DFT results

## Mn₁₆O₃₁ (Cm)
r2SCAN+U results
remark: the magnetic order is undecided
largest atomic moment: 3.22 μB
magnetisation: 1.06 T
lead of parallel spins over the best other order: -4 meV per magnetic atom

## Nb₂HgCTe₂ (P3̄m1)
DFT-r2SCAN results
shear modulus: 21 GPa
Young's modulus: 54 GPa

## SrLaMnO4 (Cmcm)
r2SCAN+U results
remark: the magnetic order is undecided
largest atomic moment: 3.36 μB
magnetisation: 0.49 T
size of the spin polarisation at Fermi level: 100 %
lead of parallel spins over the best other order: 2 meV per magnetic atom
lab value: SrLaMnO4 (K2NiF4 type, I4/mmm): ordered moment 3.3 μB (for Mn, neutron diffraction)

## Al₂Pt₂Eu (I4/mmm)
the Hubbard-I limit (on PBEsol, with multiplets scaled to measurement) results
f ion's valence in the Hubbard-I limit: 2

## cuprostibite (Cu₂Sb)
DFT-PBE results
net magnetic moment: 0.00 μB/atom

## WTaBaO₆ (F4̄3m)
DFT-r2SCAN results
formation energy: -2.87 eV/atom

## Co₃OF₄ (Imm2)
r2SCAN+U results
volume: 11.3 Å³/atom

## K4Li2TlP3 (Fmm2)
r2SCAN+rVV10 results
theoretical band gap: 1.11 eV

## Sr2AlRuO6 (I4/mmm)
DFT-r2SCAN results
density: 5.81 g/cm³
cohesive energy: 5.66 eV/atom

## ZrNBr (R3̄m)
DFT-HSE06 results
theoretical band gap: 2.34 eV

## cubic spinel Ga₂ZnO₄
DD-r2SCANH with spin-orbit coupling results
excess of the least direct gap over the band gap by DD-r2SCANH: 0.19 eV

## SiO₂N (I4₁/amd)
G0W0@r2SCAN results
least direct gap by G0W0 from r2SCAN: 10.97 eV
excess of the least direct gap over the band gap by G0W0 from r2SCAN: 0.00 eV

## VThH₄ (I4₁/amd)
DFT-r2SCAN results
density: 7.82 g/cm³
energy above competing phases: 191 meV/atom
cohesive energy: 3.60 eV/atom
states at Fermi level: 0.46 per eV per atom

## fresnoite-type V₃K₂O₈
r2SCAN+rVV10 results
remark: the magnetic order is undecided
net magnetic moment: 0.08 μB/atom

## Bi₃Nb₂Zr₃ (P6₃/mcm)
DFT-r2SCAN results
density: 9.97 g/cm³
cohesive energy: 4.74 eV/atom
states at Fermi level: 0.754 per eV per atom

## CsNaSnTe2 (I-4m2)
DFT-r2SCAN results
volume: 41.4 Å³/atom